Computed values

- AgCd2GaS4 [I-42m]: DFT-r2SCAN average volume per atom 23.4 Å³ per atom [lab value: AgCd2GaS4 (Pmn21): volume = 23.30 Å³/atom (293 K, diffraction)]
- CaMg2InO [P4/mmm]: DFT (LDA) average volume per atom 17.6 Å³ per atom
- BaCa3Sr2Fe2O12 [P-4]: PET-OMat-S (machine-learned potential) average volume per atom 14.0 Å³ per atom
- Sc2Sn [P4/nmm]: DFT-r2SCAN average volume per atom 23.9 Å³ per atom